DFT results

monoclinic MnZnS2 (Cm) (biaxial ε∥ = +1%, (010) plane) was studied in HSE06, where its theoretical band gap Eg equals 3.14 eV.

Within LDA, ScAlN2 (P-6m2) is found to have a V/N of 11.3 A^3/atom.

Within GGA-PBEsol, GaAlN2 (P3m1) (+1% biaxial strain in the (0001) plane) (remark: without LO-TO splitting) is found to have an ω_max(Γ) of 692 cm^-1.

cubic Ta3Sn (Pm-3n) (+2.4% biaxial strain in (001), no Poisson relaxation) was studied in GGA-PBEsol, where its average nearest-neighbor distance equals 2.729 Å, its shortest center-to-vertex distance in the Ta coordination polyhedron equals 2.632 Å and its maximum first-shell Ta–neighbour separation r_max equals 3.295 Å.

orthorhombic Ta2MoCN2 (Amm2) was studied in PET-OMat-S (machine-learned potential), where its Voigt–Reuss–Hill shear modulus equals 162.9 GPa and its E_Hill equals 414.8 GPa.

tetragonal ordered InP0.8Sb0.2 (I-4) was studied in GGA-PBEsol, where its me* equals 0.03 m₀.

2H-WTe2 was studied in r2SCAN+rVV10, where its V/N equals 25.7 A^3/atom.

rhombohedral LaIr3 (R-3m) (+3% [1-100] uniaxial strain) was studied in r²SCAN (remark: doubtful: the cells may differ in a second way, such as a distortion that only some of them made, so their differences needn't come from the stated change), where its DOS near EF (about ±0.4 eV) equals 0.826 states/eV per atom, its energy relative to the unstrained structure equals 6.389 meV per atom and its uniaxial normal stress (compression negative) equals 4.813 GPa.

Within GGA-PBEsol, cubic Ni2AgAl (Fm-3m) is found to have a DOS near EF (about ±0.2 eV) of 0.577 states/eV per atom, a ⟨vF⟩ of 5.233 10⁵ m/s, a C11 of 159.5 GPa, a C12 of 174.7 GPa and a C44 of 79.40 GPa.

monoclinic Fe2BSb (P21) (biaxial ε∥ = +1.5%, (001) plane) was studied in GGA-PBE, where its magnetic moment per atom equals 0.92 Bohr magnetons per atom.

Within LDA (VWN), trigonal MgGeN2 (P3m1) (remark: doubtful: the gap is so narrow that the bands may be inverted) is found to have a hole conductivity effective mass (directional harmonic mean) of 0.385 m₀.

Within GGA-PBEsol, trigonal PbSiGe2 (P3m1) (remark: without LO-TO splitting) is found to have an ω_max(Γ) of 355 cm^-1.

Within GGA-PBEsol, monoclinic Ga2Al5As7 (C2) (C2-type order, 48% pairs of dissimilar atoms) (remark: doubtful) is found to have a me* of 0.32 m₀.

Within GFN1-xTB (tight binding), 2H-NbS2 (under an applied pressure of 0.5 GPa) (remark: doubtful: it relaxed to a cell whose proportions differ from the given one's by over 8%) is found to have a V/N of 16.1 A^3/atom.

Within GGA-PBE, cubic SrTiO3 (Pm-3m) (-1% biaxial strain in the (110) plane) is found to have a lowest q = 0 optical phonon frequency ν_opt (minus sign if imaginary) of -127.1 cm^-1, an average high-frequency dielectric constant of 6.309 and a mean long-wavelength refractive index of 2.512. In the lab, unstrained SrTiO3 (Pm-3m) shows an electronic permittivity of 6.1 (from refractive index squared) and a refractive index of 2.49 (average index).

Tl2MnGeTe4 (I-42m) (+2.4% biaxial strain in the (001) plane, other dimensions held) was studied in GGA-PBEsol, where its theoretical band gap Eg equals 0.21 eV.

orthorhombic Pb2HfSnO6 (Pmm2) (+1.6% [100] uniaxial strain, lateral dimensions fixed) was studied in PET-OMAD-S (machine-learned potential), where its energy relative to the unstrained structure equals 2.637 meV per atom and its uniaxial normal stress (compression negative) equals 3.744 GPa.

monoclinic HfZrS2Se2 (Cm) (+2.25% [001] uniaxial strain) was studied in PBE+D3(BJ), where its hole conductivity effective mass (directional harmonic mean) equals 0.308 m₀, its energy relative to the unstrained structure equals 4.140 meV per atom and its uniaxial normal stress (compression negative) equals 2.606 GPa.

Within GGA-PBEsol, hexagonal diamond Si (P63/mmc) (+0.5% [1-100] uniaxial strain) (remark: without LO-TO splitting) is found to have an ω_max(Γ) of 502 cm^-1. When unstrained Si (4-layer polytype, P63/mmc) is measured, the highest zone-centre phonon is 516 cm⁻¹ (powder, Raman at room temperature).

hexagonal YAlO3 was studied in AM05 (remark: doubtful: it includes the strain energy of another functional's geometry), where its energy per atom referenced to the Pm-3m structure equals -5.43 meV per atom.

β-Si3N4 (P63/m) (+0.75% uniaxial strain along [0001]) was studied in GGA-PBE, where its theoretical lowest direct bandgap equals 4.338 eV. In experiments on unstrained Si3N4 (c (cubic), Fd-3m), the band gap is 4.8 eV.

Within HSE06@PBE, a two-dimensional crystal of GaS (keeping the GaSe lattice) is found to have a theoretical lowest direct bandgap of 2.201 eV.

Cd3BeS3Se (R3m) was studied in GGA-PBEsol, where its lowest q = 0 optical phonon frequency ν_opt (minus sign if imaginary) equals 50.23 cm^-1, its average high-frequency dielectric constant equals 6.526 and its mean long-wavelength refractive index equals 2.554.

tetragonal Ba2ZrSnO6 (P4/mmm) (+0.5% [100] uniaxial strain) was studied in rigid-ion Morse (force field), where its V/N equals 14.5 A^3/atom.

tetragonal W6RuPt (P4/mmm) was studied in MACE-MPA-0 (machine-learned potential), where its V/N equals 15.6 A^3/atom.

Within PBE+D3(BJ), 1T-PtS2 (keeping the PtSe2 lattice) is found to have a lowest q = 0 optical phonon frequency ν_opt (minus sign if imaginary) of 251.1 cm^-1.

Within LAK, a two-dimensional crystal of Sb2STe2 (remark: doubtful) is found to have an EA of 5.09 eV.

CdZnW2O8 (P2) (on the lattice of MgZnW2O8) was studied in HSE06@PBE, where its theoretical band gap Eg equals 4.64 eV.

Within r2SCAN+rVV10, trigonal Ge2BiGaTe5 (P3m1) (+3% [1-100] uniaxial strain, lateral dimensions fixed) (remark: doubtful: the cells may differ in a second way, such as a distortion that only some of them made, so their differences needn't come from the stated change) is found to have an average nearest-neighbor distance of 2.853 Å, a shortest center-to-vertex distance in the Ga coordination polyhedron of 2.734 Å and a maximum first-shell Ga–neighbour separation r_max of 3.479 Å.

rhombohedral InBN2 (R3) (under an applied pressure of 5 GPa) was studied in r2SCAN+D3(BJ), where its dilatation ΔV/V equals -5.444 %.

wurtzite InP (P63mc) was studied in B3LYP, where its theoretical band gap Eg equals 1.79 eV. When InP (P63mc) is measured, the band gap is 1.42 eV (nanostructure, 300 K, photoluminescence).

α-GeTe (R3m) was studied in GGA-PBE (remark: without LO-TO splitting), where its ω_max(Γ) equals 141 cm^-1. In the lab, it shows a highest zone-centre phonon of 127 cm⁻¹ (rhombohedral ferroelectric, Raman scattering).